GGA-PBE gives Pt2Ru3 (I4/mmm) a cell volume per atom of 14.5 Å^3/atom.
PBE+D3(BJ) gives Zn2Sn2Se3Te3 (Cm, No. 8) a cell volume per atom of 27.9 Å^3/atom.
PBE+D3(BJ) gives SiS2 (Ibam, No. 72) (at 8 gigapascals) a cell volume per atom of 18.4 Å^3/atom. Experiment gives SiS2 (I-42d) at ambient pressure a volume of 21.34 Å³/atom (diffraction).
PET-OMat-S (machine-learned potential) gives Mn4N (P-43m, No. 215) a lowest optical-branch frequency at the BZ center (negative for an imaginary mode) of 120.5 cm⁻¹.
PBEsol+D3(BJ) gives 2H-PbI2 (P-3m1) (-1.2% biaxial strain in the (0001) plane) a hole effective mass (harmonic mean over directions) of 0.404 m_e, a strain energy of 1.005 meV per atom and a mean in-plane stress (negative in compression) of -0.354 GPa.
MACE-MPA-0 (machine-learned potential) predicts that SrInGa (Pnma) has a formation enthalpy of -0.47 eV atom⁻¹.
r²SCAN gives L12 Pd3Sn (Pm-3m, No. 221) a cell volume per atom of 16.1 Å^3/atom. In the lab, it shows a volume of 15.61 Å³/atom (diffraction).
r²SCAN gives LaBi2FeO6 (R3, No. 146) (remark: doubtful: it includes the strain energy of another functional's geometry) a formation enthalpy of -1.93 eV atom⁻¹.